Simulation summary

Compound; Symmetry; System; experiment; Theory; Remark; Result
Cr2AlNbS6; R3, rhombohedral; -; -; PET-OMat-S (machine-learned potential); -; "C44 51.84 GPa; Hill-averaged Poisson ratio 0.233; longitudinal acoustic velocity (polycrystalline average) 5.954 km s⁻¹; polycrystalline transverse sound velocity 3.515 km s⁻¹; Θ_D (elastic) 442.9 K"
SnSi4C5; I-4, tetragonal; -; -; SevenNet-l3i5 (machine-learned potential); -; "C44 176.3 GPa; Hill-averaged Poisson ratio 0.234; calculated Vickers hardness (empirical relation) 18.58 GPa; longitudinal acoustic velocity (polycrystalline average) 9.170 km s⁻¹; polycrystalline transverse sound velocity 5.404 km s⁻¹; Θ_D (elastic) 790.5 K"
CuAu-type NaBi; -; -; Debye temperature = 140 K (tetragonal, calorimetric, low-temperature heat capacity); SevenNet-0 (machine-learned potential); -; "C44 4.73 GPa; Hill-averaged Poisson ratio 0.347; longitudinal acoustic velocity (polycrystalline average) 2.235 km s⁻¹; polycrystalline transverse sound velocity 1.082 km s⁻¹; Θ_D (elastic) 117.6 K"
Mo3IrCuAl3; P3m1, trigonal; -; -; PET-MAD-S 1.6 (machine-learned potential); -; C44 58.56 GPa
GaBNP; P3m1, trigonal; -; -; PET-OMat-S (machine-learned potential); -; "C44 84.01 GPa; Hill-averaged Poisson ratio 0.196; calculated Vickers hardness (empirical relation) 17.10 GPa; longitudinal acoustic velocity (polycrystalline average) 8.324 km s⁻¹; polycrystalline transverse sound velocity 5.119 km s⁻¹; Θ_D (elastic) 733.4 K"
AlGaN2; P3m1; -; -; MACE-MPA-0 (machine-learned potential); -; "C44 90.01 GPa; Hill-averaged Poisson ratio 0.242; calculated Vickers hardness (empirical relation) 15.92 GPa; longitudinal acoustic velocity (polycrystalline average) 8.183 km s⁻¹; polycrystalline transverse sound velocity 4.776 km s⁻¹; Θ_D (elastic) 704.9 K"
GeSn; Fm-3m; -; -; r2SCAN; -; "C44 12.86 GPa; Hill-averaged Poisson ratio 0.330; longitudinal acoustic velocity (polycrystalline average) 3.830 km s⁻¹; polycrystalline transverse sound velocity 1.930 km s⁻¹; Θ_D (elastic) 224.6 K"
Zn4GeSiO8; I-4, tetragonal; -; -; MACE-MPA-0+D3(BJ) (machine-learned potential); -; "C44 60.62 GPa; Hill-averaged Poisson ratio 0.360; longitudinal acoustic velocity (polycrystalline average) 6.022 km s⁻¹; polycrystalline transverse sound velocity 2.813 km s⁻¹; Θ_D (elastic) 412.0 K"
Cd2AsCl; P3m1, trigonal; -; -; PBEsol; -; "C44 6.76 GPa; Hill-averaged Poisson ratio 0.400; longitudinal acoustic velocity (polycrystalline average) 2.807 km s⁻¹; polycrystalline transverse sound velocity 1.148 km s⁻¹; Θ_D (elastic) 126.7 K"
rock salt VN; Fm-3m, cubic; using the VC cell parameters; "VN (Fm-3m): C44 = 133 GPa (film, line-focus acoustic microscopy), Poisson's ratio = 0.256 (film, VRH average of measured elastic constants); unstrained VN (NaCl type, Fm-3m): Debye temperature = 527 K (298 K, diffraction, X-ray Debye-Waller factors)"; PBEsol; -; "C44 127.3 GPa; highest spin moment of any atom 0.000 μ_B; Hill-averaged Poisson ratio 0.278; longitudinal acoustic velocity (polycrystalline average) 9.154 km s⁻¹; polycrystalline transverse sound velocity 5.077 km s⁻¹; Θ_D (elastic) 816.6 K"
LiLa2ZnTl2; P-6m2, hexagonal; -; -; MACE-MPA-0 (machine-learned potential); -; "C44 25.11 GPa; Hill-averaged Poisson ratio 0.242; longitudinal acoustic velocity (polycrystalline average) 2.921 km s⁻¹; polycrystalline transverse sound velocity 1.704 km s⁻¹; Θ_D (elastic) 189.7 K"
TiRuIrAl; P4mm, tetragonal; -; -; PBE; -; "C44 112.2 GPa; Hill-averaged Poisson ratio 0.309; longitudinal acoustic velocity (polycrystalline average) 5.690 km s⁻¹; polycrystalline transverse sound velocity 2.991 km s⁻¹; Θ_D (elastic) 410.1 K"
HgBe2STe2; P3m1, trigonal; -; -; PET-OMat-S (machine-learned potential); -; "C44 22.59 GPa; Hill-averaged Poisson ratio 0.350"
MgTeO; R3, rhombohedral; -; -; MACE-MPA-0 (machine-learned potential); -; "C44 15.76 GPa; Hill-averaged Poisson ratio 0.406; longitudinal acoustic velocity (polycrystalline average) 3.617 km s⁻¹; polycrystalline transverse sound velocity 1.437 km s⁻¹; Θ_D (elastic) 185.5 K"
CdTiP2; R3m, rhombohedral; -; -; PET-OMAD-S (machine-learned potential); -; "C44 9.26 GPa; Hill-averaged Poisson ratio 0.341; longitudinal acoustic velocity (polycrystalline average) 3.823 km s⁻¹; polycrystalline transverse sound velocity 1.877 km s⁻¹; Θ_D (elastic) 224.5 K"
Ti4Cu5Ni; P4/mmm, tetragonal; -; -; EAM (force field); -; "C44 80.89 GPa; Hill-averaged Poisson ratio 0.367"
LiPtO6Cl; P312, trigonal; -; -; PET-OMAD-S (machine-learned potential); -; "C44 5.10 GPa; Hill-averaged Poisson ratio 0.344"
Mg2TeSe; P-6m2, hexagonal; -; -; PET-OMat-S (machine-learned potential); -; "C44 16.47 GPa; Hill-averaged Poisson ratio 0.305; longitudinal acoustic velocity (polycrystalline average) 4.332 km s⁻¹; polycrystalline transverse sound velocity 2.295 km s⁻¹; Θ_D (elastic) 265.2 K"
GeSi2C3; P3m1, trigonal; using the PbSi2C3 cell parameters; -; MACE-MPA-0 (machine-learned potential); -; C44 94.65 GPa
PtCuSn2; P-3m1, trigonal; -; -; PET-OMAD-S (machine-learned potential); -; C44 47.91 GPa
Ba3ZrHf2O9; P4/mmm, tetragonal; -; -; MACE-MPA-0 (machine-learned potential); -; "C44 85.34 GPa; Hill-averaged Poisson ratio 0.252; longitudinal acoustic velocity (polycrystalline average) 6.156 km s⁻¹; polycrystalline transverse sound velocity 3.546 km s⁻¹; Θ_D (elastic) 474.7 K"
W; Im-3m; -; "C44 = 151 GPa (bcc, single crystal, 298 K), plasma energy = 6.41 eV (Drude fit by eye to infrared optical constants), Poisson's ratio = 0.28 (bulk), longitudinal speed of sound = 5.41 km/s (bulk (plate) velocity, drawn), transverse speed of sound = 2.87 km/s (bcc); W (Im-3m): product of resistivity and mean free path = 10.1 10⁻¹⁶ Ω m² (film, by Fuchs' model, Fuchs-Sondheimer fit of resistivity against thickness)"; PBEsol; -; "C44 152.2 GPa; intraband plasma frequency ω_p (isotropic average) 7.766 eV; direction-averaged resistivity scaling figure of merit (ρ_0λ) 7.970 10⁻¹⁶ Ω m²; Hill-averaged Poisson ratio 0.293; longitudinal acoustic velocity (polycrystalline average) 5.256 km s⁻¹; polycrystalline transverse sound velocity 2.845 km s⁻¹"
Ga4P3As; I-42m; -; -; PET-OMAD-S (machine-learned potential); -; "C44 56.51 GPa; Hill-averaged Poisson ratio 0.256; calculated Vickers hardness (empirical relation) 6.479 GPa; longitudinal acoustic velocity (polycrystalline average) 5.407 km s⁻¹; polycrystalline transverse sound velocity 3.096 km s⁻¹; Θ_D (elastic) 372.9 K"
YFeBC; P4mm, tetragonal; -; -; MACE-MPA-0 (machine-learned potential); -; C44 0.58 GPa
TiO2; P42/mnm, tetragonal; using the SnO2 cell parameters; "unstrained TiO2 (phase not stated): Poisson's ratio = 0.28 (polycrystal, 298 K), Debye temperature = 778 K (calorimetric); unstrained TiO2 (rutile, P42/mnm): longitudinal speed of sound = 9.21 km/s, transverse speed of sound = 5.14 km/s (polycrystal, Hill average from single-crystal data)"; PBE; doubtful; "C44 75.46 GPa; Hill-averaged Poisson ratio 0.161; longitudinal acoustic velocity (polycrystalline average) 6.808 km s⁻¹; polycrystalline transverse sound velocity 4.329 km s⁻¹; Θ_D (elastic) 609.2 K"
HfTa4W2C7; R3m; -; -; PET-OMat-S (machine-learned potential); -; "C44 221.3 GPa; Hill-averaged Poisson ratio 0.252; longitudinal acoustic velocity (polycrystalline average) 6.220 km s⁻¹; polycrystalline transverse sound velocity 3.581 km s⁻¹; Θ_D (elastic) 529.6 K"
ilmenite NaSbO3; R-3; -; -; CHGNet 0.3.0 (machine-learned potential); -; "C44 16.27 GPa; Hill-averaged Poisson ratio 0.322; longitudinal acoustic velocity (polycrystalline average) 4.481 km s⁻¹; polycrystalline transverse sound velocity 2.298 km s⁻¹; Θ_D (elastic) 321.2 K"
Sn2GeSi; P-4m2, tetragonal; -; -; PET-OMat-S (machine-learned potential); -; "C44 39.35 GPa; Hill-averaged Poisson ratio 0.233; calculated Vickers hardness (empirical relation) 4.679 GPa; longitudinal acoustic velocity (polycrystalline average) 4.290 km s⁻¹; polycrystalline transverse sound velocity 2.530 km s⁻¹; Θ_D (elastic) 271.7 K"
Co3NiFe8; Pm-3m, cubic; -; -; PBEsol; -; "C44 17.78 GPa; highest spin moment of any atom 2.678 μ_B"
ZrWMo2N4; P-3m1, trigonal; -; -; PET-OMat-S (machine-learned potential); -; "C44 250.2 GPa; Hill-averaged Poisson ratio 0.228; longitudinal acoustic velocity (polycrystalline average) 7.506 km s⁻¹; polycrystalline transverse sound velocity 4.456 km s⁻¹; Θ_D (elastic) 668.5 K"
Co5Mo3; R32; -; -; PET-OMat-S (machine-learned potential); -; "C44 76.71 GPa; Hill-averaged Poisson ratio 0.369; longitudinal acoustic velocity (polycrystalline average) 5.552 km s⁻¹; polycrystalline transverse sound velocity 2.530 km s⁻¹; Θ_D (elastic) 366.1 K"
Sn3N4; P31c, trigonal; -; -; MACE-MPA-0 (machine-learned potential); -; C44 38.04 GPa